Calculated properties

cubic SrTiO3 (#221), +1% uniaxial strain along [110]; PW91; conduction-band effective mass 0.58 m_e [experimental value: SrTiO3 (Pm-3m): electron mass = 1.8 mₑ (roughly, a density-of-states mass, at light doping, below 9 K, from the electronic specific heat, on Nb-doped single crystals)]